DFT results

We ran PBE on the gallium aluminum antimonide Ga$_6$AlSb$_7$ (R3m) and found that its a is 4.398 Å, its cell parameter along the c axis is 75.31 Å, its crystal density is 5.123 g/cc, its mean NN distance is 2.691 Å, its shortest Sb nearest-neighbour distance is 2.688 Å and its longest Sb–X distance (X = first-shell neighbor) is 2.700 Å.
We ran PBEsol on the chromium tungsten aluminum nitride Cr$_2$WAlN$_4$ (P3m1) (remark: doubtful) and found that its crystal density is 8.873 g/cc, its mean NN distance is 2.035 Å, its a is 2.783 Å, its cell parameter along the c axis is 20.69 Å and its average nearest-neighbor distance at the 6-coordinate Al site is 2.007 Å.
When cubic perovskite cesium cadmium fluoride is calculated with PBEsol (remark: without LO-TO splitting), the top zone-centre optical mode is 373 cm⁻¹.
When MnFe2Co3 (Cmmm) is calculated with PBE, the cell volume per atom is 11.7 Å³/atom.
When SiIn (I-4m2) is calculated with MS2, the near-Fermi-level density of states (DOS, window half-width ≈ 0.2 eV) is 0.438 states/eV per atom and the average v$_F$ is 10.57 10⁵ m/s.
We ran PET-OMAD-S (machine-learned potential) on ordered Ga$_{0.5}$Al$_{0.5}$As$_{0.5}$Sb$_{0.5}$ (R3m) and found that its cell volume per atom is 25.6 Å³/atom.
When a sheet of Sb2SeTe2 (+1% biaxial strain in its plane) is calculated with PBEsol, the computed band gap is 0.71 eV.
When ordered KTa$_{0.5}$Nb$_{0.5}$O$_3$ (P4/mmm) is calculated with PBEsol, the cell volume per atom is 12.7 Å³/atom.
When Lu2CoIn3 (P63/mmc) (-1.2% uniaxial strain along [0001]) is calculated with MACE-MPA-0 (machine-learned potential), the strain-induced change in total energy is 1.263 meV atom⁻¹ and the σ$_{uniaxial}$ (tensile > 0) is -1.563 GPa.
When VTaNbC3 (C2/m) (C2/m order with 56% unlike pairs) is calculated with r2SCAN, the cell volume per atom is 10.5 Å³/atom.
We ran PET-OMAD-S (machine-learned potential) on ordered Hg$_{0.5}$Cd$_{0.5}$S$_{0.5}$Te$_{0.5}$ (R3m) (-1.5% biaxial strain in the (10-10) plane) and found that its cell volume per atom is 29.1 Å³/atom.
When BaCaSb4 (Pm) (-0.8% biaxial strain in the (001) plane) is calculated with PBE, the longest Ca–X distance (X = first-shell neighbor) is 3.587 Å and the out-of-plane strain ε$_⊥$ for the (001) orientation is 0.808 %.
When ordered Zr$_{0.5}$Ti$_{0.5}$S$_2$ (P-4m2) is calculated with PBE, the E$_f$ is -1.12 eV/atom.
When GaAl$_2$PAs$_2$ (P3m1) (+0.75% biaxial strain in the (0001) plane) is calculated with PBE, the lowest optical phonon frequency at Γ (imaginary shown as negative) is 67.95 cm⁻¹.
When the gallium scandium oxide GaSc$_3$O$_6$ (R3) is calculated with LDA, the electron effective mass m* is 1.69 m0.
We ran PBEsol on Nb$_2$Si$_3$C$_5$ (R3m) (at 2 GPa) and found that its cell volume per atom is 11.6 Å³/atom.
We ran HSE06@PBE on ordered Mg$_{0.5}$Zn$_{0.5}$SiN$_2$ (Pc) (at 5 GPa) and found that its computed direct band gap is 5.775 eV.
We ran PBE on AgNiSbBr (R3m) (at 4.5 GPa) and found that its cell volume per atom is 20.8 Å³/atom.
When a sheet of ZrSnS4 (on the lattice of ZrSnSe4) is calculated with PBEsol, the ionisation energy is 6.67 eV.
When ordered SnS$_{0.125}$Te$_{0.875}$ (Pmmm) is calculated with PET-OMat-S (machine-learned potential), the E$_f$ is -0.30 eV/atom.
When the strontium titanium tin oxide Sr$_2$TiSnO$_6$ (I4/m) (+3% uniaxial strain along [001]) is calculated with rev-vdW-DF2 (remark: doubtful), the reciprocal of the direction-averaged inverse hole effective mass is 2.092 m0.
We ran TPSS on the tantalum vanadium sulfide TaVS$_5$ (Cmcm) (at 6 GPa) and found that its computed band gap is 0.00 eV.
We ran r2SCAN+rVV10 on ordered In$_{0.5}$Ga$_{0.5}$Te (P6$_3$mc) and found that its lowest optical phonon frequency at Γ (imaginary shown as negative) is 16.32 cm⁻¹.
As measured, K2NiAs2 (Cmcm) has a volume of 26.32 Å³/atom (diffraction). When K2NiAs2 (Cmcm) is calculated with LDA, the cell volume per atom is 23.6 Å³/atom.